DFT results

r²SCAN+rVV10 gives W4STe7 (space group Pm, monoclinic) a lattice constant a of 6.038 Å, a lattice constant b of 3.488 Å and a lattice constant c of 14.14 Å.
r²SCAN predicts that Pd3Cu3In2 (space group Pmmm, orthorhombic) has a lattice constant a of 3.970 Å, a lattice constant b of 3.977 Å and a lattice constant c of 7.562 Å.
HSE predicts that melilite-type barium magnesium disilicate has a lattice constant a of 8.213 Å and a lattice constant c of 5.426 Å. In experiments on it, a = 8.204, c = 5.406 Å (single crystal, single-crystal X-ray diffraction).
r²SCAN gives BaSbAs2 (space group C2/m, monoclinic) a lattice constant a of 10.39 Å, a lattice constant b of 8.050 Å, a lattice constant c of 6.295 Å, a density of 5.597 g/cm³, a mean distance to the nearest neighbour of 2.725 Å and a β of the conventional cell of 112.8 °.
r²SCAN gives Ti3Nb2 (space group I4/mmm) a lattice constant a of 3.448 Å, a lattice constant c of 14.63 Å, a density of 6.286 g/cm³, a mean distance to the nearest neighbour of 2.824 Å and a shortest distance between two atoms of 2.816 Å.
r²SCAN gives an I dopant on a Te site (next to 4 Tl and 2 Zr) in Tl4ZrTe4 (space group C2/m, monoclinic) (1 in 12) a lattice constant a of 15.09 Å, a lattice constant b of 4.367 Å, a lattice constant c of 11.21 Å, a mean distance from the doped site to its 6 nearest neighbours of 3.478 Å and a change in volume per atom of 0.368 %.
r²SCAN predicts that Sr4Bi2O (space group I4mm) has a lattice constant a of 5.022 Å, a lattice constant c of 17.68 Å, a density of 5.843 g/cm³, a mean distance to the nearest neighbour of 2.906 Å and a shortest distance between two atoms of 2.518 Å.
r²SCAN predicts that LiAgGa2Se4 (space group I-4, tetragonal) has a lattice constant a of 5.950 Å and a lattice constant c of 10.90 Å.